Computed values

MoTe2 (P21/m), sheet, 1 layer / PBE+D3(BJ) / E_vac − EF 4.42 eV; vs experiment: MoTe2 (1T' (monoclinic), P21/m): work function = 4.5 eV (film, UPS)
CrMoN2 (P3m1), Mn substituting for Cr (site 1 of 2), 12.5% Mn / DFT-LDA (remark: doubtful) / average DOS within approximately ±0.4 eV of the Fermi level 0.594 states/eV per atom
TaNbTc2, (110) film, about 9 Å thick, with Zr for the outermost Ta / GGA-PBE / E_vac − EF 4.35 eV
InAlS3 (R3c, #161), (11-20) surface plane, 9.4-Å-thick slab / PBE0@PBE / valence band maximum below the vacuum level 7.23 eV
Hf4Se3STe4, freestanding sheet / GGA-PBEsol (remark: doubtful) / E_vac − EF 4.77 eV
Zr2N (P4_2/mnm, #136), (0 0 1) surface plane, 4.9-Å-thick slab / r²SCAN / average DOS within approximately ±0.2 eV of the Fermi level 0.913 states/eV per atom
Na3P (Immm) / PET-MAD-S 1.6 (machine-learned potential) / G_VRH 17.07 GPa / E_Hill 42.55 GPa / VRH Poisson's ratio 0.247 / longitudinal wave velocity of the polycrystalline aggregate 5.009 km s⁻¹ / shear sound speed (polycrystalline) 2.905 km s⁻¹ / ΘD (elastic) 350.6 K
CoP (Pnma, #62), (0 0 1) surface plane, 5.5-Å-thick slab / GGA-PBEsol / specific surface energy 1.92 J/m²
TaNb4N5 (Amm2, #38), Cl(N) center (site 5 of 5), with 10% chlorine / GGA-PBEsol / unit cell dimension a 2.897 Å / cell parameter along the b axis 2.961 Å / lattice constant c 25.91 Å / average bond length at the dopant site (6 nearest neighbors) 2.352 Å / volume change per atom 4.388 %
InAl2NP2 (P3m1, #156), (11-20) surface plane, 5.6-Å-thick slab / MACE-MPA-0+D3(BJ) (machine-learned potential) / specific surface energy 0.73 J/m²
LaFeSi (P4/nmm, #129), Mn(Fe) center, on 1 of 8 sublattice sites / SevenNet-0 (machine-learned potential) / substitution energy E_sub 0.36 eV
BiVS4 (P-6m2, #187), Pb(Bi) center, on 1 of 4 sublattice sites / r2SCAN+rVV10 / average DOS within approximately ±0.4 eV of the Fermi level 0.655 states/eV per atom